Crystal & Space group & Method & Result \\
\hline
Ti$_{2}$Cr$_{3}$Si & P6$_{3}$/mmc & DFT (r2SCAN) & mean atomic volume 13.2 Å³ per atom \\
Ba$_{2}$NiF$_{6}$ & I4/mmm & DFT (r2SCAN) & calculated density 5.56 g/cm3; E$_{compound}$ − E$_{competing}$ phases -3 meV per atom; E$_{coh}$ 5.11 eV atom⁻¹ \\
EuHfO2(PO4) & Fmm2 & the Hubbard-I limit (on PBEsol, with multiplets scaled to measurement) & E$_{CT}$ (VB → 4f) 3.1 eV; mean lanthanide oxidation state in the Hubbard-I limit 3 \\
NbVF$_{6}$ & R$\bar{3}$ & hybrid DFT (HSE06) & computed bandgap energy 1.44 eV \\